Calculations on Ti$_4$Zn$_2$In$_5$ [P2/m] with r2SCAN meta-GGA yield a permittivity at 633 nm (ε1) of 2.6 and a permittivity at 633 nm (ε2) of 20.

With r2SCAN+U+rVV10, we obtain for MoAs$_2$O$_7$ [P2$_1$/c] an electron mass within layers of 1.9 m_e, an electron density of states mass of 4.7 m_e, an effective density of conduction states at 300 K of 2.6e+20 per cm³, a distance to the next conduction band of 0.00 eV, a hole mass of 3.5 m_e and a hole mass within layers of 2.4 m_e.

With r2SCAN meta-GGA, we obtain for Mg$_5$Pt$_6$Ag [Immm] a computed band gap of 0.00 eV.

Calculations on L12 Cu$_3$Al [Pm-3m] with r2SCAN meta-GGA yield an interband ε2 (3 eV) of 12 and an interband ε2 (5 eV) of 6.8.

Calculations on MnCo$_3$ [Fm-3m] with r2SCAN meta-GGA yield an interband ε2 (0.5 eV) of 27, an interband ε2 (0.75 eV) of 15, an interband ε2 (1 eV) of 25, an interband ε2 (1.25 eV) of 36, an interband ε2 (1.5 eV) of 36 and an interband ε2 (2 eV) of 20.

With r2SCAN+rVV10, we obtain for C$_{10}$H$_{14}$Cu$_2$N$_4$O$_8$ [P-1] an electrons per atom (filled shells, Cu 3d) of 9.2, a band centre from the valence band top (filled shells, Cu 3d) of -2.08 eV, an electrons per atom (filled shells, C 2p) of 2.5, a band centre from the valence band top (filled shells, C 2p) of -5.32 eV, an electrons per atom (filled shells, O 2p) of 4.9 and a band centre from the valence band top (filled shells, O 2p) of -3.88 eV.

Calculations on Na$_3$CeRh$_2$Se$_6$ [C2/m] with r2SCAN meta-GGA yield a site moments (Ce) of 0.91 μB and a site moments (Rh) of 0.04 μB.

Calculations on BaNi$_2$As$_4$ [Immm] with r2SCAN meta-GGA yield a field gradient Vzz (Ba) of 5.60 ×10²¹ V/m², a field gradient's asymmetry (Ba) of 0.67, a quadrupole coupling size (Ba) of 31.9 MHz, a highest NQR line (Ba) of 17.1 MHz, a field gradient Vzz (Ni) of 3.23 ×10²¹ V/m² and a field gradient's asymmetry (Ni) of 0.91.

Calculations on Hf3CoNi2Al3 [P-62m] with r2SCAN meta-GGA yield a computed band gap with spin-orbit coupling of 0.00 eV.

Calculations on AgPdF$_5$ [Immm] with r2SCAN meta-GGA yield an interband ε2 (0.5 eV) of 5.7, an interband ε2 (0.75 eV) of 4.6, an interband ε2 (1 eV) of 3.3, an interband ε2 (1.25 eV) of 2.7, an interband ε2 (1.5 eV) of 2.7 and an interband ε2 (2 eV) of 6.1.

With r2SCAN+rVV10, we obtain for Fr$_2$Pu$_3$S$_6$ [C2/m] a computed whole band gap of the insulating spin of 3.35 eV.

With r2SCAN+rVV10, we obtain for Bi$_2$Te$_3$ [P-3m1] a shear modulus of 14.4 GPa, a Young's modulus of 36.9 GPa, a Poisson ratio of 0.28, a density of 7.46 g/cm³, a hydrostatic bulk modulus of 27.3 GPa and a universal anisotropy index of 0.65. When Bi2Te3 (R-3m) is measured, the shear modulus is 18 GPa (polycrystal, 300 K, resonant ultrasound), the Young's modulus is 32 GPa and the bulk modulus is 37.4 GPa (at room temperature). When Bi2Te3 (rhombohedral, R-3m) is measured, the density is 7.85 g/cm³.